With Boltzmann equation in r²SCAN, we obtain for NiSi3P4 (I-42m) a share of the lattice thermal conductivity that is tunnelling between modes at 300 K by the Boltzmann equation in r2SCAN of 0.00 %, a ratio of the best direction's lattice thermal conductivity to the worst's at 300 K by the Boltzmann equation in r2SCAN of 1.16, a lattice thermal conductivity in its worst direction at 300 K by the Boltzmann equation in r2SCAN of 41.94 W/(m K), a mean width of the phonons, as a share of their frequency, at 300 K by the Boltzmann equation in r2SCAN of 0.40 % and a mean lattice thermal conductivity in r2SCAN at 300 K of 46.39 W/(m K). Experimentally, NiSi3P4 (I-42m) has a thermal conductivity of 10 W/(m K) (polycrystal, 300 K, PPMS thermal transport option).
Calculations on MgGa2SiN4 (I-42m) with Boltzmann equation in r²SCAN yield a share of the lattice thermal conductivity that is tunnelling between modes at 300 K by the Boltzmann equation in r2SCAN of 0.16 %, a ratio of the best direction's lattice thermal conductivity to the worst's at 300 K by the Boltzmann equation in r2SCAN of 1.10, a lattice thermal conductivity in its worst direction at 300 K by the Boltzmann equation in r2SCAN of 80.96 W/(m K), a mean width of the phonons, as a share of their frequency, at 300 K by the Boltzmann equation in r2SCAN of 0.37 %, a mean lattice thermal conductivity at 300 K by the Boltzmann equation in r2SCAN of 86.31 W/(m K) and a mean lattice thermal conductivity in r2SCAN at 300 K in grains of 20 nm of 11.4 W/(m K).
Calculations on Zn3BeS4 (R3m) with Boltzmann equation in r²SCAN yield a share of the lattice thermal conductivity that is tunnelling between modes at 300 K by the Boltzmann equation in r2SCAN of 1.81 %, a ratio of the best direction's lattice thermal conductivity to the worst's at 300 K by the Boltzmann equation in r2SCAN of 1.14, a lattice thermal conductivity in its worst direction at 300 K by the Boltzmann equation in r2SCAN of 16.86 W/(m K), a mean width of the phonons, as a share of their frequency, at 300 K by the Boltzmann equation in r2SCAN of 1.16 % and a mean lattice thermal conductivity in r2SCAN at 300 K of 18.5 W/(m K).
With Boltzmann equation in r²SCAN+rVV10, we obtain for GaAl3Sb4 (P-43m) a share of the lattice thermal conductivity that is tunnelling between modes at 300 K by the Boltzmann equation in r2SCAN of 0.39 %, a ratio of the best direction's lattice thermal conductivity to the worst's at 300 K by the Boltzmann equation in r2SCAN of 1.00, a lattice thermal conductivity in its worst direction at 300 K by the Boltzmann equation in r2SCAN of 41.42 W/(m K), a mean width of the phonons, as a share of their frequency, at 300 K by the Boltzmann equation in r2SCAN of 0.33 % and a mean lattice thermal conductivity at 300 K by the Boltzmann equation in r2SCAN of 41.42 W/(m K).
With Boltzmann equation in r²SCAN, we obtain for GdNbO4 (C2/c) a share of the lattice thermal conductivity that is tunnelling between modes at 300 K by the Boltzmann equation in r2SCAN of 8.27 % and a mean width of the phonons, as a share of their frequency, in r2SCAN at 300 K of 2.4 %.
Calculations on PbThMo10Re2Se6S10 (P-1) with Boltzmann equation in r²SCAN yield a share of the lattice thermal conductivity that is tunnelling between modes at 300 K by the Boltzmann equation in r2SCAN of 9.55 %, a ratio of the best direction's lattice thermal conductivity to the worst's at 300 K by the Boltzmann equation in r2SCAN of 1.50, a lattice thermal conductivity in its worst direction at 300 K by the Boltzmann equation in r2SCAN of 1.10 W/(m K), a mean width of the phonons, as a share of their frequency, in r2SCAN at 300 K of 1.2 % and a mean lattice thermal conductivity in r2SCAN at 300 K of 1.38 W/(m K).
With Boltzmann equation in r²SCAN, we obtain for InGa3N4 (P63mc) a share of the lattice thermal conductivity that is tunnelling between modes at 300 K by the Boltzmann equation in r2SCAN of 0.00 %, a ratio of the best direction's lattice thermal conductivity to the worst's at 300 K by the Boltzmann equation in r2SCAN of 1.18, a lattice thermal conductivity in its worst direction at 300 K by the Boltzmann equation in r2SCAN of 74.73 W/(m K), a mean width of the phonons, as a share of their frequency, at 300 K by the Boltzmann equation in r2SCAN of 0.30 % and a mean lattice thermal conductivity in r2SCAN at 300 K of 79.3 W/(m K). In experiments on In0.25Ga0.75N (alloy, P63mc), the thermal conductivity is 2.8 W/(m K) (film, 608 nm, 295 K, time-domain thermoreflectance).
Calculations on TlAcO3 (P21/m) with Boltzmann equation in r²SCAN yield a share of the lattice thermal conductivity that is tunnelling between modes at 300 K by the Boltzmann equation in r2SCAN of 4.14 %, a ratio of the best direction's lattice thermal conductivity to the worst's at 300 K by the Boltzmann equation in r2SCAN of 1.55, a lattice thermal conductivity in its worst direction at 300 K by the Boltzmann equation in r2SCAN of 4.37 W/(m K), a mean width of the phonons, as a share of their frequency, at 300 K by the Boltzmann equation in r2SCAN of 3.04 % and a mean lattice thermal conductivity in r2SCAN at 300 K of 5.6 W/(m K).
Calculations on CsSnBi (Cmc21) with Boltzmann equation in r²SCAN yield a share of the lattice thermal conductivity that is tunnelling between modes at 300 K by the Boltzmann equation in r2SCAN of 3.76 %, a ratio of the best direction's lattice thermal conductivity to the worst's at 300 K by the Boltzmann equation in r2SCAN of 2.33, a lattice thermal conductivity in its worst direction at 300 K by the Boltzmann equation in r2SCAN of 0.51 W/(m K), a mean width of the phonons, as a share of their frequency, at 300 K by the Boltzmann equation in r2SCAN of 1.65 % and a mean lattice thermal conductivity in r2SCAN at 300 K of 0.95 W/(m K).
Calculations on Cs3Al3OSe4S (P-1) with Boltzmann equation in r²SCAN yield a share of the lattice thermal conductivity that is tunnelling between modes at 300 K by the Boltzmann equation in r2SCAN of 32.00 %, a ratio of the best direction's lattice thermal conductivity to the worst's at 300 K by the Boltzmann equation in r2SCAN of 6.72, a lattice thermal conductivity in its worst direction at 300 K by the Boltzmann equation in r2SCAN of 0.19 W/(m K), a mean width of the phonons, as a share of their frequency, at 300 K by the Boltzmann equation in r2SCAN of 5.80 % and a mean lattice thermal conductivity in r2SCAN at 300 K of 0.55 W/(m K).
With Boltzmann equation in r²SCAN, we obtain for BeScAlTiO6 (P21/c) a share of the lattice thermal conductivity that is tunnelling between modes at 300 K by the Boltzmann equation in r2SCAN of 10.60 %, a ratio of the best direction's lattice thermal conductivity to the worst's at 300 K by the Boltzmann equation in r2SCAN of 1.20, a lattice thermal conductivity in its worst direction at 300 K by the Boltzmann equation in r2SCAN of 7.23 W/(m K), a mean width of the phonons, as a share of their frequency, at 300 K by the Boltzmann equation in r2SCAN of 1.66 % and a mean lattice thermal conductivity in r2SCAN at 300 K of 7.9 W/(m K).
With Boltzmann equation in r²SCAN+rVV10, we obtain for Ru2TiGe (P63/mmc) a share of the lattice thermal conductivity that is tunnelling between modes at 300 K by the Boltzmann equation in r2SCAN of 10.71 % and a mean width of the phonons, as a share of their frequency, at 300 K by the Boltzmann equation in r2SCAN of 4.29 %.
With Boltzmann equation in r²SCAN, we obtain for In2Ga3O6N (Pmma) a share of the lattice thermal conductivity that is tunnelling between modes at 300 K by the Boltzmann equation in r2SCAN of 4.34 %, a mean width of the phonons, as a share of their frequency, at 300 K by the Boltzmann equation in r2SCAN of 1.52 % and a mean lattice thermal conductivity in r2SCAN at 300 K of 14.7 W/(m K).
Calculations on Mg3IrO6 (R-3) with Boltzmann equation in r²SCAN yield a share of the lattice thermal conductivity that is tunnelling between modes at 300 K by the Boltzmann equation in r2SCAN of 11.26 % and a mean width of the phonons, as a share of their frequency, at 300 K by the Boltzmann equation in r2SCAN of 2.49 %.
With Boltzmann equation in r²SCAN, we obtain for lithium triniobate (P21/c) a share of the lattice thermal conductivity that is tunnelling between modes at 300 K by the Boltzmann equation in r2SCAN of 25.42 %, a ratio of the best direction's lattice thermal conductivity to the worst's at 300 K by the Boltzmann equation in r2SCAN of 1.61, a lattice thermal conductivity in r2SCAN at 300 K in the worst direction of 2.10 W/(m K), a mean width of the phonons, as a share of their frequency, at 300 K by the Boltzmann equation in r2SCAN of 3.53 % and a mean lattice thermal conductivity at 300 K by the Boltzmann equation in r2SCAN of 2.69 W/(m K).
Calculations on Ga3VO7 (R3m) with Boltzmann equation in r²SCAN yield a share of the lattice thermal conductivity that is tunnelling between modes at 300 K by the Boltzmann equation in r2SCAN of 11.28 %, a ratio of the best direction's lattice thermal conductivity to the worst's at 300 K by the Boltzmann equation in r2SCAN of 1.08, a lattice thermal conductivity in its worst direction at 300 K by the Boltzmann equation in r2SCAN of 3.92 W/(m K), a mean width of the phonons, as a share of their frequency, in r2SCAN at 300 K of 3.9 % and a mean lattice thermal conductivity in r2SCAN at 300 K of 4.14 W/(m K).
With Boltzmann equation in r²SCAN+rVV10, we obtain for 2H-MoS2 (P63/mmc) a share of the lattice thermal conductivity that is tunnelling between modes at 300 K by the Boltzmann equation in r2SCAN of 0.06 %, a ratio of the best direction's lattice thermal conductivity to the worst's at 300 K by the Boltzmann equation in r2SCAN of 23.06, a lattice thermal conductivity in its worst direction at 300 K by the Boltzmann equation in r2SCAN of 4.34 W/(m K), a mean width of the phonons, as a share of their frequency, at 300 K by the Boltzmann equation in r2SCAN of 0.19 % and a mean lattice thermal conductivity in r2SCAN with dispersion forces at 300 K of 68.0 W/(m K). In the lab, MoS2 (P63/mmc) shows a thermal conductivity of 52 W/(m K) (298 K, few-layer).
Calculations on palladium bromide (Pnma) with Boltzmann equation in r²SCAN+rVV10 (remark: relaxed again to a volume 9% smaller than its try's) yield a share of the lattice thermal conductivity that is tunnelling between modes at 300 K by the Boltzmann equation in r2SCAN of 3.58 %, a ratio of the best direction's lattice thermal conductivity to the worst's at 300 K by the Boltzmann equation in r2SCAN of 6.74, a lattice thermal conductivity in its worst direction at 300 K by the Boltzmann equation in r2SCAN of 0.61 W/(m K), a mean width of the phonons, as a share of their frequency, at 300 K by the Boltzmann equation in r2SCAN of 1.78 % and a mean lattice thermal conductivity at 300 K by the Boltzmann equation in r2SCAN of 1.86 W/(m K).
Calculations on RhGeTe (Pbca) with Boltzmann equation in r²SCAN yield a share of the lattice thermal conductivity that is tunnelling between modes at 300 K by the Boltzmann equation in r2SCAN of 1.19 %, a ratio of the best direction's lattice thermal conductivity to the worst's at 300 K by the Boltzmann equation in r2SCAN of 1.51, a lattice thermal conductivity in its worst direction at 300 K by the Boltzmann equation in r2SCAN of 9.19 W/(m K), a mean width of the phonons, as a share of their frequency, at 300 K by the Boltzmann equation in r2SCAN of 0.31 % and a mean lattice thermal conductivity at 300 K by the Boltzmann equation in r2SCAN of 11.54 W/(m K).
With Boltzmann equation in r²SCAN, we obtain for La3In2Ga3O12 (Ia-3d) a share of the lattice thermal conductivity that is tunnelling between modes at 300 K by the Boltzmann equation in r2SCAN of 13.19 %, a ratio of the best direction's lattice thermal conductivity to the worst's at 300 K by the Boltzmann equation in r2SCAN of 1.00, a lattice thermal conductivity in its worst direction at 300 K by the Boltzmann equation in r2SCAN of 7.58 W/(m K), a mean width of the phonons, as a share of their frequency, at 300 K by the Boltzmann equation in r2SCAN of 1.54 %, a mean lattice thermal conductivity at 300 K by the Boltzmann equation in r2SCAN of 7.58 W/(m K) and a mean lattice thermal conductivity in r2SCAN at 300 K in grains of 20 nm of 2.3 W/(m K).
With Boltzmann equation in r²SCAN+rVV10, we obtain for Cd4ZnTe5 (R3m) a share of the lattice thermal conductivity that is tunnelling between modes at 300 K by the Boltzmann equation in r2SCAN of 3.35 %, a ratio of the best direction's lattice thermal conductivity to the worst's at 300 K by the Boltzmann equation in r2SCAN of 1.05, a lattice thermal conductivity in its worst direction at 300 K by the Boltzmann equation in r2SCAN of 3.54 W/(m K), a mean width of the phonons, as a share of their frequency, at 300 K by the Boltzmann equation in r2SCAN of 2.33 % and a mean lattice thermal conductivity at 300 K by the Boltzmann equation in r2SCAN of 3.66 W/(m K).
With Boltzmann equation in r²SCAN, we obtain for Ho6IrO12 (R-3) a share of the lattice thermal conductivity that is tunnelling between modes at 300 K by the Boltzmann equation in r2SCAN of 8.21 % and a mean width of the phonons, as a share of their frequency, in r2SCAN at 300 K of 2.0 %.
With Boltzmann equation in r²SCAN, we obtain for Ag2PdO3 (C2/m) a share of the lattice thermal conductivity that is tunnelling between modes at 300 K by the Boltzmann equation in r2SCAN of 6.38 %, a ratio of the best direction's lattice thermal conductivity to the worst's at 300 K by the Boltzmann equation in r2SCAN of 3.35, a lattice thermal conductivity in its worst direction at 300 K by the Boltzmann equation in r2SCAN of 1.86 W/(m K), a mean width of the phonons, as a share of their frequency, at 300 K by the Boltzmann equation in r2SCAN of 2.28 % and a mean lattice thermal conductivity at 300 K by the Boltzmann equation in r2SCAN of 3.59 W/(m K).
Calculations on Na3HTe (P63/mmc) with Boltzmann equation in r²SCAN yield a share of the lattice thermal conductivity that is tunnelling between modes at 300 K by the Boltzmann equation in r2SCAN of 18.00 %, a ratio of the best direction's lattice thermal conductivity to the worst's at 300 K by the Boltzmann equation in r2SCAN of 1.59, a lattice thermal conductivity in its worst direction at 300 K by the Boltzmann equation in r2SCAN of 1.05 W/(m K), a mean width of the phonons, as a share of their frequency, at 300 K by the Boltzmann equation in r2SCAN of 4.90 % and a mean lattice thermal conductivity at 300 K by the Boltzmann equation in r2SCAN of 1.25 W/(m K).
With Boltzmann equation in r²SCAN+rVV10, we obtain for Ge7Se (Cmcm) a share of the lattice thermal conductivity that is tunnelling between modes at 300 K by the Boltzmann equation in r2SCAN of 1.14 % and a mean width of the phonons, as a share of their frequency, in r2SCAN at 300 K of 0.6 %.
With Boltzmann equation in r²SCAN, we obtain for LaNdRhIrO6 (P21) a share of the lattice thermal conductivity that is tunnelling between modes at 300 K by the Boltzmann equation in r2SCAN of 5.85 %, a ratio of the best direction's lattice thermal conductivity to the worst's at 300 K by the Boltzmann equation in r2SCAN of 1.16, a lattice thermal conductivity in its worst direction at 300 K by the Boltzmann equation in r2SCAN of 5.49 W/(m K), a mean width of the phonons, as a share of their frequency, at 300 K by the Boltzmann equation in r2SCAN of 2.00 % and a mean lattice thermal conductivity in r2SCAN at 300 K of 5.8 W/(m K).
Calculations on CaAs2O6 (P63/mcm) with Boltzmann equation in r²SCAN yield a share of the lattice thermal conductivity that is tunnelling between modes at 300 K by the Boltzmann equation in r2SCAN of 4.23 % and a mean width of the phonons, as a share of their frequency, at 300 K by the Boltzmann equation in r2SCAN of 0.85 %.
Calculations on cubic hafnium(IV) nitride (I-43d) with Boltzmann equation in r²SCAN yield a share of the lattice thermal conductivity that is tunnelling between modes at 300 K by the Boltzmann equation in r2SCAN of 8.91 %, a ratio of the best direction's lattice thermal conductivity to the worst's at 300 K by the Boltzmann equation in r2SCAN of 1.00, a lattice thermal conductivity in its worst direction at 300 K by the Boltzmann equation in r2SCAN of 6.65 W/(m K), a mean width of the phonons, as a share of their frequency, at 300 K by the Boltzmann equation in r2SCAN of 1.37 % and a mean lattice thermal conductivity at 300 K by the Boltzmann equation in r2SCAN of 6.65 W/(m K).
With Boltzmann equation in r²SCAN, we obtain for Ba2SiSb4 (Cm) a share of the lattice thermal conductivity that is tunnelling between modes at 300 K by the Boltzmann equation in r2SCAN of 5.99 % and a mean width of the phonons, as a share of their frequency, at 300 K by the Boltzmann equation in r2SCAN of 2.14 %.
With Boltzmann equation in r²SCAN, we obtain for BaCuScS3 (Cmcm) a share of the lattice thermal conductivity that is tunnelling between modes at 300 K by the Boltzmann equation in r2SCAN of 6.00 %, a ratio of the best direction's lattice thermal conductivity to the worst's at 300 K by the Boltzmann equation in r2SCAN of 1.82, a lattice thermal conductivity in its worst direction at 300 K by the Boltzmann equation in r2SCAN of 2.37 W/(m K), a mean width of the phonons, as a share of their frequency, at 300 K by the Boltzmann equation in r2SCAN of 2.20 % and a mean lattice thermal conductivity at 300 K by the Boltzmann equation in r2SCAN of 3.15 W/(m K).
With Boltzmann equation in r²SCAN, we obtain for MnAlSi (I4mm) a share of the lattice thermal conductivity that is tunnelling between modes at 300 K by the Boltzmann equation in r2SCAN of 0.35 %, a ratio of the best direction's lattice thermal conductivity to the worst's at 300 K by the Boltzmann equation in r2SCAN of 1.16, a lattice thermal conductivity in its worst direction at 300 K by the Boltzmann equation in r2SCAN of 32.18 W/(m K), a mean width of the phonons, as a share of their frequency, at 300 K by the Boltzmann equation in r2SCAN of 0.50 % and a mean lattice thermal conductivity in r2SCAN at 300 K of 35.64 W/(m K).
Calculations on Cu2CdSiTeS3 (Cm) with Boltzmann equation in r²SCAN yield a share of the lattice thermal conductivity that is tunnelling between modes at 300 K by the Boltzmann equation in r2SCAN of 2.89 %, a ratio of the best direction's lattice thermal conductivity to the worst's at 300 K by the Boltzmann equation in r2SCAN of 1.21, a lattice thermal conductivity in its worst direction at 300 K by the Boltzmann equation in r2SCAN of 3.11 W/(m K), a mean width of the phonons, as a share of their frequency, at 300 K by the Boltzmann equation in r2SCAN of 3.80 % and a mean lattice thermal conductivity at 300 K by the Boltzmann equation in r2SCAN of 3.40 W/(m K).